Computed values

[DFT-PBEsol] W6O15N (space group Pm), wavelength: 555, thickness: 200: reflectance contrast between polarisations at 555 nm = 38 points
[r²SCAN+rVV10] GaZnCuAgSe4 (space group I-4): heat of formation = -0.47 eV per atom
[r²SCAN+U] Mo2Tm2O7 (space group P1): ρ_calc = 7.94 g/cc, signed distance to the hull of all other phases (positive above) = 54 meV/atom
[DFT-HSE06] RhTaO4 (space group I41md): computed minimum direct band gap = 2.76 eV
[rev-vdW-DF2] WSiP3 (space group R-3m): ρ_calc = 5.63 g/cc
[r²SCAN+U+rVV10] WRb2OF6 (space group Cm): bulk modulus K = 15 GPa
[DFT-r2SCAN] Mg9Y (space group R-3m): elastic shear modulus = 17 GPa, Young's modulus of elasticity = 45 GPa
[DFT-r2SCAN] GaPON2 (space group Cm): heat of formation = -1.00 eV per atom
[DFT-HSE06] Ba4SrO5 (space group I4/m): average volume per atom = 20.4 Å³ per atom
[r²SCAN, initial state alone] Sb5Te11 (space group R-3m), element: Te: mean initial-state E_B(Te 3d5/2) = 572.24 eV, span of 3d5/2 core-level energies over all tellurium sites without final-state effects = 1.89 eV
[DFT-r2SCAN] PtRh5Zr2B (space group I4mm): ρ_calc = 11.50 g/cc, cohesive energy per atom = 6.53 eV per atom, total density of states (TDOS) at E_F = 0.675 per eV per atom
[DFT-HSE06] WLuB4 (space group P6/mmm): ρ_calc = 11.58 g/cc, signed distance to the hull of all other phases (positive above) = 108 meV/atom
[Boltzmann equation in r²SCAN+rVV10] Be6Al4Si8C11N4 (space group P3m1): fraction of the phonon thermal conductivity carried by interband tunneling at 300 K (r2SCAN BTE) = 0.62 %, average phonon linewidth-to-frequency ratio at 300 K from the Boltzmann transport equation with r2SCAN = 0.32 %, average lattice thermal conductivity at 300 K (r2SCAN+rVV10) = 111.4 W/(m·K)
[HSEsol] Cd2BaAs2 (space group I4/mmm): computed E_g = 0.27 eV [measured: Cd2BaAs2 (CaAl2Si2-type trigonal, P-3m1): band gap = 0.4 eV (ceramic, four-probe electrical resistivity versus temperature)]
[DFT-r2SCAN] AlInMgO4 (space group P2/m): heat of formation = -2.70 eV per atom
[DFT-r2SCAN] NiFe3(111) surface (space group Pm-3n): surface energy = 2.35 J/m²